We ran PBEsol on NiSi2 [Fm-3m] (-1% uniaxial strain along [110]) and found that its lowest ω$_{opt}$(Γ) (< 0 if imaginary) is 307.9 1/cm.

We ran LDA on monoclinic HfWO$_{4}$ [P2$_{1}$/c, no. 14] (+1% uniaxial deformation along [010]) and found that its lattice constant a is 5.631 angstrom, its b lattice parameter is 4.854 angstrom, its unit-cell parameter c is 5.666 angstrom, its volumetric mass density is 10.18 g cm⁻³, its average nearest-neighbor distance is 1.997 angstrom and its smallest first-neighbour distance of hafnium is 2.036 angstrom.

When orthorhombic Ti$_{2}$TaNbSi$_{2}$Ge$_{2}$ [Pmm2, no. 25] (ε$_{biax}$ = +2% in the (010) plane) is calculated with PBE, the electronic density of states at the Fermi level N(E$_{F}$) is 0.492 states/eV per atom, the E$_{strain}$ is 12.72 meV/atom and the mean in-plane stress (negative in compression) is 6.260 GPa.

When monoclinic Y$_{3}$In$_{2}$Al$_{2}$GaN$_{8}$ [Cm, no. 8] (+1.2% uniaxial deformation along [100]) is calculated with PBEsol, the conduction-band effective mass is 0.53 mₑ.

When WMo3Se5Te3 [P3m1] (at 8 GPa) is calculated with rev-vdW-DF2, the lattice constant a is 3.300 angstrom, the unit-cell parameter c is 25.14 angstrom, the volumetric mass density is 8.749 g cm⁻³, the average nearest-neighbor distance is 2.562 angstrom, the smallest first-neighbour distance of molybdenum is 2.514 angstrom and the maximum distance from Mo to its first-shell neighbors is 2.689 angstrom.

We ran MACE-MPA-0 (machine-learned potential) on orthorhombic ZrPtSi [Pnma, no. 62] ([001]–[010] shear strain: +5.4%) and found that its lowest ω$_{opt}$(Γ) (< 0 if imaginary) is 81.00 1/cm.

We ran PBEsol on orthorhombic AgAuO [Cmme, no. 67] (pressurized to 2.5 GPa) and found that its lattice constant a is 6.293 angstrom, its b lattice parameter is 7.702 angstrom, its unit-cell parameter c is 4.086 angstrom, its volumetric mass density is 10.76 g cm⁻³, its average nearest-neighbor distance is 2.026 angstrom and its mean distance d$_{avg}$ of the 2 nearest atoms from the Au site is 1.992 angstrom.

When SiO2 [P6222] (-2% biaxial strain in the (11-20) plane) is calculated with r2SCAN, the mean atomic volume is 13 Å^3/atom. In experiments on unstrained SiO2 (P6222), the volume is 13.23 Å³/atom (diffraction).

We ran PBEsol on a sheet of FeS (uniaxial strain ε$_{yy}$ = +0.75%, y in-plane and ⊥ shortest lattice vector) and found that its mean density of states in a window of roughly ±0.2 eV centred on E$_{F}$ is 0.504 states/eV per atom, its E$_{strain}$ is 0.112 meV/atom and its σ$_{2D}$ (uniaxial, tensile positive) is 0.304 N/m.

When rhombohedral ordered Cd$_{0.5}$Zn$_{0.5}$Se [R3m, no. 160] (ε$_{biax}$ = +2% in the (0001) plane) is calculated with HSE06@PBE, the computed minimum direct band gap is 1.673 eV. When unstrained Cd0.5Zn0.5Se (alloy, F-43m) is measured, the band gap is 2.1 eV (experimental value quoted from Adachi's 2009 compilation).

When monoclinic ordered TiSi$_{0.625}$Ge$_{0.375}$ [C2/m, no. 12] is calculated with PBE, the lattice constant a is 8.822 angstrom, the b lattice parameter is 7.328 angstrom, the unit-cell parameter c is 8.422 angstrom, the volumetric mass density is 5.038 g cm⁻³, the average nearest-neighbor distance is 2.625 angstrom and the angle β between the conventional lattice vectors a and c is 116.2 °.

We ran PBEsol on TbTe2 [P4/nmm] (+0.75% biaxial strain in the (001) plane) (remark: doubtful) and found that its E$_{strain}$ is 1.272 meV/atom.

When orthorhombic Mn$_{4}$Sb$_{2}$O$_{9}$ [Pbam, no. 55] is calculated with PBE+U, the net magnetization is 1.1 μB per atom.

We ran SevenNet-l3i5 (machine-learned potential) on CuPt-ordered In$_{0.5}$Ga$_{0.5}$Sb [R3m, no. 160] and found that its modulus of rigidity (Hill average) is 14.52 GPa, its E$_{VRH}$ is 37.85 GPa, its energy relative to the P3m1 phase is 0.07 meV/atom, its Poisson's ratio from the Hill-averaged bulk and shear moduli is 0.303, its Vickers hardness H$_{V}$ from an empirical formula is 2.193 GPa and its polycrystalline P-wave velocity is 3.106 km s⁻¹.

When monoclinic ordered Sc$_{0.75}$In$_{0.25}$N [P2$_{1}$/m, no. 11] (-1.5% uniaxial deformation along [100]) is calculated with r2SCAN, the computed VBM–CBM gap is 1.1 eV.

When rhombohedral ScCdInO$_{4}$ [R3m, no. 160] (pressurized to 12 GPa) is calculated with SCAN, the computed VBM–CBM gap is 1.8 eV.

We ran optB88-vdW on monoclinic CuAlCl$_{4}$ [P2/m, no. 10] and found that its conduction-band effective mass is 0.46 mₑ.

When CsLuHf2O6 [Pmm2] is calculated with PBE, the computed VBM–CBM gap is 4.2 eV.

We ran r2SCAN on monoclinic ZrTiWSi$_{6}$ [P2, no. 3] (ε$_{biax}$ = +1.5% in the (001) plane) and found that its mean density of states in a window of roughly ±0.2 eV centred on E$_{F}$ is 0.249 states/eV per atom, its E$_{strain}$ is 8.475 meV/atom and its mean in-plane stress (negative in compression) is 6.026 GPa.

We ran PBE on trigonal TiSi$_{3}$O$_{8}$ [P3, no. 143] and found that its mean atomic volume is 18 Å^3/atom.

We ran MACE-MPA-0 (machine-learned potential) on rhombohedral NaLiNb$_{2}$O$_{6}$ [R3, no. 146] (-2.4% uniaxial deformation along [0001]) and found that its E$_{strain}$ is 3.253 meV/atom and its σ$_{uniaxial}$ (tensile > 0) is -3.618 GPa.

We ran PBE on AgHgIn6 [P-6m2] and found that its formation energy per atom is 0.0 eV atom⁻¹.

When hexagonal Co$_{3}$Cu [P$\bar{6}$m2, no. 187] is calculated with PBEsol, the lowest ω$_{opt}$(Γ) (< 0 if imaginary) is 92.04 1/cm.

We ran rSCAN on tetragonal LuNi$_{2}$Si$_{2}$ [I4/mmm, no. 139] (ε$_{biax}$ = -3% in the (001) plane) and found that its mean density of states in a window of roughly ±0.2 eV centred on E$_{F}$ is 0.690 states/eV per atom.

When rhombohedral MnSe [R$\bar{3}$m, no. 166] is calculated with LDA, the largest on-site spin moment is 4.101 Bohr magnetons.

We ran HSE06 on tetragonal ZnLaScO$_{4}$ [I4mm, no. 107] and found that its computed VBM–CBM gap is 2.1 eV.

We ran r2SCAN on β-Si$_{3}$N$_{4}$ (-1% uniaxial deformation along [1$\bar{1}$00]) and found that its lowest ω$_{opt}$(Γ) (< 0 if imaginary) is 181.5 1/cm.

We ran WC on monoclinic ordered Zr$_{0.5}$Ti$_{0.5}$Si$_{2}$ [C2/m, no. 12] and found that its mean density of states in a window of roughly ±0.4 eV centred on E$_{F}$ is 0.314 states/eV per atom.

We ran PBE on Li4Tl2CTe [R-3m] (on the lattice of Li4Tl2CSe) and found that its mean density of states in a window of roughly ±0.2 eV centred on E$_{F}$ is 0.271 states/eV per atom.

When pyrite-type RhTe$_{2}$ is calculated with r2SCAN, the mean atomic volume is 23 Å^3/atom. As measured, it has a volume of 22.27 Å³/atom (diffraction).

When rhombohedral ZnGeCl$_{6}$ [R$\bar{3}$, no. 148] is calculated with HSE06@PBE, the computed VBM–CBM gap is 2.4 eV.

We ran LDA on InSe [F-43m] and found that its mean density of states in a window of roughly ±0.2 eV centred on E$_{F}$ is 0.591 states/eV per atom and its mean carrier speed at the Fermi energy is 4.829 10⁵ m/s.